## MgTe<sub>2</sub>O<sub>5</sub> (Pbcn, no. 60)
HSEsol results
computed lowest direct bandgap: 3.29 eV
computed band gap including spin-orbit coupling: 3.25 eV
calculated density: 5.27 g/cc
E<sub>compound</sub> − E<sub>competing</sub> phases: 14 meV per atom

## RbPbF<sub>3</sub> (Pnma, no. 62)
DFT-HSE06 results
computed energy band gap: 4.54 eV

## Li<sub>2</sub>AlCrS<sub>4</sub> (P-3m1, no. 164)
DFT-PBE results
net spin moment: 0.00 μB per atom

## Ba<sub>2</sub>ZrP<sub>2</sub>Cl<sub>2</sub> (R-3m, no. 166), no spin
DFT-PBE results
cell volume per atom: 31.1 Å^3/atom

## A15 V<sub>3</sub>Ga, no spin
DFT-PBE results
formation enthalpy: -0.17 eV per atom

## LiCdI3 (Pm)
r2SCAN+rVV10 results
net spin moment: 0.00 μB per atom

## Mn<sub>4</sub>FeAl<sub>3</sub> (I4/mmm, no. 139)
DFT-r2SCAN results
maximum local magnetic moment: 2.98 μB
volume magnetization μ<sub>0M</sub>: 1.52 T
abs((N_↑ − N_↓)/(N_↑ + N_↓)) at E<sub>F</sub>: 49 %
energy of the lowest non-ferromagnetic order relative to the ferromagnetic state: 11 meV per magnetic atom

## SrEuNI (C2/m, no. 12)
DFT-r2SCAN results
net spin moment: 1.75 μB per atom

## Sr2CaMgSi2 (P21/m)
DFT-r2SCAN results
net spin moment: 0.00 μB per atom

## RbYS2 (P-6m2)
DFT-HSE06 results
formation enthalpy: -2.04 eV per atom

## SrPtSn<sub>2</sub>Sb (I4mm, no. 107)
DFT-r2SCAN results
calculated density: 8.00 g/cc
energy of cohesion: 3.98 eV per atom
N(E<sub>F</sub>): 0.19 per eV per atom

## ordered CrAs<sub>0.5</sub>P<sub>1.5</sub> (C2/m, no. 12)
DFT-r2SCAN results
maximum local magnetic moment: 2.31 μB
volume magnetization μ<sub>0M</sub>: 0.00 T
energy of the lowest non-ferromagnetic order relative to the ferromagnetic state: -149 meV per magnetic atom

## LiMn<sub>2</sub>FeO<sub>4</sub> (I-42m, no. 121)
r2SCAN+U results
cell volume per atom: 12.2 Å^3/atom

## V3Co2Ru4Be3 (P3m1)
DFT-r2SCAN results
formation enthalpy: -0.37 eV per atom

## SnTe (Pm-3m)
HSEsol results
cell volume per atom: 27.1 Å^3/atom
experimental value: SnTe (Fm-3m): volume = 31.45 Å³/atom (diffraction)

## Th<sub>3</sub>Si<sub>4</sub>Cl<sub>2</sub> (P-3m1, no. 164)
r2SCAN+rVV10 results
net spin moment: 0.00 μB per atom